{"compound": "M'-YTaO4", "space_group": "No. 13", "method": "r2SCAN meta-GGA", "average volume per atom [Å³/atom]": 12.3, "observed": "volume = 12.21 Å³/atom (diffraction)"}